{"formula": "hexagonal diamond Si", "sg": "P63/mmc, hexagonal", "case": "substitutional Rh (Rh_Si), substitution level 1/36", "experiment": "undoped Si (4-layer polytype, P63/mmc): band gap = 1.2 eV (optical transmission)", "xc": "mBJ", "theoretical largest gap near E_F [eV]": 0.538, "theoretical HOMO-LUMO energy gap ΔE_HL [eV]": 0.000}
{"formula": "Sc3Zr2Co2", "sg": "C2/m", "xc": "SevenNet-l3i5 (machine-learned potential)", "isotropic shear modulus μ (Hill approximation) [GPa]": 20.69, "E_Hill [GPa]": 56.48, "Hill-averaged Poisson ratio": 0.365, "longitudinal acoustic velocity (polycrystalline average) [km/s]": 4.312, "polycrystalline shear wave velocity [km/s]": 1.986, "Debye temperature from elastic wave velocities [K]": 246.7}
{"formula": "parkerite-type Ni3Bi2Se2", "xc": "HSE03", "density of states within about 0.4 eV of the Fermi energy [states/eV per atom]": 0.251}
{"formula": "PdZn5", "sg": "Amm2", "case": "(110) surface, 5.8 Å film", "xc": "HSE06", "remark": "doubtful", "density of states within about 0.2 eV of the Fermi energy [states/eV per atom]": 0.326}
{"formula": "VMo4Ge3", "sg": "I4/mcm, tetragonal", "case": "(101) surface, 10.9 Å slab", "xc": "PBEsol", "density of states within about 0.2 eV of the Fermi energy [states/eV per atom]": 0.771}
{"formula": "TiP2S6", "sg": "R3, rhombohedral", "case": "neutral vacancy on the Ti sublattice (V_Ti), periodic cell with 36 atoms", "xc": "PBEsol+DMFT", "maximum long-time d-shell magnetic moment in the paramagnetic phase [Bohr magnetons]": 0.000, "largest instantaneous d-electron local moment [Bohr magnetons]": 1.451}
{"formula": "TiNbCo5Al", "sg": "Pmm2, orthorhombic", "case": "neutral Nb-on-Ti antisite defect (Nb_Ti), periodic cell with 32 atoms", "xc": "r²SCAN", "density of states within about 0.4 eV of the Fermi energy [states/eV per atom]": 0.707}
{"formula": "AuCoO2", "sg": "R-3m, rhombohedral", "case": "(11-20) surface, 10.0 Å slab", "xc": "HSE06", "ionization energy [eV]": 4.8}
{"formula": "GeSiCSn", "sg": "Cm", "xc": "mBEEF", "density of states within about 0.4 eV of the Fermi energy [states/eV per atom]": 0.034}
{"formula": "TaVSi", "sg": "P-62m", "case": "neutral Si-on-V antisite, 27-atom cell", "xc": "PBEsol+DMFT", "maximum long-time d-shell magnetic moment in the paramagnetic phase [Bohr magnetons]": 0.468, "largest instantaneous d-electron local moment [Bohr magnetons]": 1.897}
{"formula": "ScNaNb2O7", "sg": "C2, monoclinic", "xc": "r²SCAN", "remark": "doubtful", "harmonic mean of the directional hole effective masses [m_e]": 2.669}
{"formula": "K2PdSe2", "sg": "Cmc21, orthorhombic", "xc": "HSE06", "theoretical bandgap energy [eV]": 2.0}
{"formula": "CaLa2Zn", "sg": "Immm, orthorhombic", "case": "(001) surface, 6.1 Å slab", "xc": "LDA", "remark": "doubtful: it includes the strain energy of another functional's geometry", "surface energy per unit area [J m-2]": 1.1}
{"formula": "TiO2-II", "sg": "Pbcn", "case": "K substituting for Ti, 1 in 8", "xc": "r2SCAN+D3(BJ)-ATM", "total spin moment per cell [Bohr magnetons]": 3, "maximum spin magnetic moment on a single atom [Bohr magnetons]": 0.808}
{"formula": "SrGa3Al4", "sg": "P4/mmm", "case": "Ge substituting for Al, 1 in 16", "xc": "HSE06", "density of states within about 0.4 eV of the Fermi energy [states/eV per atom]": 0.231}
{"formula": "ZnHg3S4", "sg": "P63mc, hexagonal", "xc": "Stillinger-Weber (force field)", "isotropic shear modulus μ (Hill approximation) [GPa]": 21.85, "E_Hill [GPa]": 59.21, "stiffness matrix element C11 [GPa]": 101.7, "stiffness matrix element C12 [GPa]": 54.92, "stiffness matrix element C13 [GPa]": 49.99, "stiffness matrix element C33 [GPa]": 98.82}
{"formula": "K4NiPdTe4", "sg": "C2/m, monoclinic", "xc": "PBEsol", "E_f [eV atom⁻¹]": -0.7}
{"formula": "Ti4CrCN4", "sg": "C2/m", "case": "neutral Ti vacancy (next to 2 C and 4 N), 30-atom cell", "xc": "PBEsol", "remark": "not the ground state", "spin polarization around the Fermi energy [%]": -6.34, "total spin moment per cell [Bohr magnetons]": 5.349, "maximum spin magnetic moment on a single atom [Bohr magnetons]": 1.891}
{"formula": "In8GaBi2", "sg": "Immm, orthorhombic", "case": "(001) surface, 8.1 Å slab", "xc": "r²SCAN", "average nearest-neighbor distance ⟨d_NN⟩ [angstrom]": 3.128, "slab thickness between the outermost nuclei [angstrom]": 6.934, "minimum distance between any two atoms [angstrom]": 2.979}
{"formula": "Hf2SnS3Se3", "sg": "P3m1, trigonal", "case": "Sn-site Al (Al_Sn), substitution level 1/4", "xc": "rMS-RPBEl", "remark": "doubtful: the moment doesn't fit the electron count, so bands are partly filled on this k-mesh", "total spin moment per cell [Bohr magnetons]": 0.613, "maximum spin magnetic moment on a single atom [Bohr magnetons]": 0.026}
{"formula": "MgYIn", "sg": "P31m, trigonal", "case": "Mg-site Mn (Mn_Mg), substitution level 1/9", "xc": "HSE06", "energy of substitution [eV]": 0.3}
{"formula": "MnCr3Al4B4", "sg": "Cm", "xc": "TM", "remark": "doubtful: it includes the strain energy of another functional's geometry", "E_f [eV atom⁻¹]": -0.4}
{"formula": "Fe3SnGe", "sg": "R-3m, rhombohedral", "case": "(10-11) surface, 12.7 Å slab", "xc": "r²SCAN", "remark": "doubtful", "E_vac − E_F [eV]": 4.6}
{"formula": "Li4Pt3Si", "sg": "R32, rhombohedral", "case": "Si-site Sn (Sn_Si), substitution level 1/4", "xc": "r²SCAN", "energy of substitution [eV]": 1.5}